First-principles data

With r²SCAN, we obtain for LiZr₃ intermetallic (#194) an average volume per atom of 21 Å3/atom.
With rVV10, we obtain for MgYAl₄ intermetallic (#71) a mean density of states in a window of roughly ±0.2 eV centred on EF of 0.365 states/eV per atom.
Calculations on Ga₄Ge₃O₁₄Si (#166) with r²SCAN (remark: without LO-TO splitting) yield a highest-frequency Γ mode without LO–TO splitting of 996 1/cm.
With LAK, we obtain for BGaNP (#156) an electron band mass of 0.24 m₀.
Calculations on BaAuIn₂Ge (barium gold indium germanide) (#107) with r2SCAN+D3(BJ) yield an average volume per atom of 25 Å3/atom.
Calculations on Bi₃Ge₂Mg₂P (#5) with vdW-DF-cx yield an average volume per atom of 31 Å3/atom.
With PBEsol, we obtain for V₄WRu intermetallic (#123) a lowest Γ-point phonon frequency excluding acoustic modes (imaginary reported as negative) of 89.82 1/cm, an e-ph resistivity at 300 K (I ∥ ab) of 6.170 micro-ohm cm, a c-axis ρe-ph at 300 K of 10.04 micro-ohm cm, a total EPC strength λ of 0.234 and an average distance an electron travels between collisions at 300 K of 13.61 nm.
With r²SCAN, we obtain for Hf₂Al intermetallic (#194) a mean density of states in a window of roughly ±0.2 eV centred on EF of 0.776 states/eV per atom, an unscreened plasma energy averaged over polarisation directions of 3.834 eV, a basal-plane Drude plasma energy ħω_p of 3.564 eV, a bare c-axis plasma frequency ωp,c of 4.325 eV, a direction-averaged ρλ of 13.32 10⁻¹⁶ Ω m² and a ρλ perpendicular to the c-axis of 14.78 10⁻¹⁶ Ω m².
With HSE06, we obtain for BaRh₂Sb₂ (barium rhodium antimonide) (#139) an average volume per atom of 24 Å3/atom.
With GFN1-xTB (tight binding), we obtain for SnGe (tin germanide) (#164) (2 GPa) an average volume per atom of 28 Å3/atom.
With r²SCAN, we obtain for Na₂LaBiS₄ (sodium lanthanum bismuth sulfide) (#10) a lowest Γ-point phonon frequency excluding acoustic modes (imaginary reported as negative) of 39.99 1/cm, a one-third of the trace of the high-frequency dielectric tensor of 5.968 and a zero-frequency electronic refractive index (directional average) of 2.443.
Calculations on Sc₂NiSb (scandium nickel antimonide) (#38) with PBEsol yield an average volume per atom of 19 Å3/atom.
With HISS+SOC, we obtain for Hg₄Pb₂S₃Se₃ (#1) (remark: doubtful: it relaxed to a cell whose proportions differ from the given one's by over 8%) a calculated minimum direct band gap of 2.306 eV.
Calculations on PbSnSSe (P2/m) (-0.5% uniaxial strain along [100]) with GAM yield a calculated minimum direct band gap of 0.336 eV.
Calculations on BrF₄I₃Sn₄ (#8) with rVV10 yield a formation energy of -1.7 eV atom⁻¹.
With MACE-MPA-0 (machine-learned potential), we obtain for Ag₄Al₄O₃S₅ (#1) a formation energy of -1.2 eV atom⁻¹.
With r²SCAN, we obtain for Rb₃ZnF₆ (rubidium zinc fluoride) (#2) (remark: without LO-TO splitting) a highest-frequency Γ mode without LO–TO splitting of 447 1/cm.
Calculations on GeSi2 (P3m1) (-2.4% uniaxial strain along [0001]) with MS1 yield a strain energy per atom of 8.130 meV atom⁻¹ and a uniaxial stress (tension positive) of -5.027 GPa.
When VTe2 (C2/m) is measured, the volume is 24.47 Å³/atom (diffraction). Calculations on VTe₂ (vanadium telluride) (#164) with BEEF-vdW (remark: doubtful: it relaxed to a cell whose proportions differ from the given one's by over 8%) yield an average volume per atom of 27 Å3/atom.
With r²SCAN, we obtain for Zn₂Pb₂Bi₃As (zinc lead bismuth arsenide) (#5) a mean density of states in a window of roughly ±0.2 eV centred on EF of 0.133 states/eV per atom.
With PBEsol, we obtain for NaCd₂AlSe₄ (sodium cadmium aluminum selenide) (#82) (2 GPa) an ε(0) of 9.
Calculations on ZrPdGe₂ (zirconium palladium germanide) (#129) with r²SCAN yield an average volume per atom of 17 Å3/atom.
With PBEsol, we obtain for WRu (Pm-3m) (on the lattice of TiRu) a mean density of states in a window of roughly ±0.2 eV centred on EF of 1.731 states/eV per atom, a mean magnitude of the group velocity on the Fermi surface of 3.738 10⁵ m/s and a DOS spin polarization near EF of 13.61 %.
Calculations on Hg₆S₂Se₃Te (#1) with r2SCAN+rVV10 yield a calculated VBM–CBM gap of 0.0 eV.